| Formula | Symmetry | System | Theory | Volume [Å³/atom] | experiment |
|---|---|---|---|---|---|
| orthorhombic Co2C | Pnnm | uniaxial [100] strain of -2.4% | PBEsol | 8.7 | unstrained Co2C (Pnnm): volume = 9.38 Å³/atom (diffraction) |
| tetragonal Tl2SnTe | I-42d | - | B1WC | 37.5 | - |
| RbMgCl3 | Pm-3m | -0.5% biaxial strain in the (110) plane | r2SCAN | 24.9 | unstrained RbMgCl3 (P63/mmc): volume = 25.54 Å³/atom (diffraction) |
| Ra4TeSeF4 | Cmmm | - | SOGGA | 26.6 | - |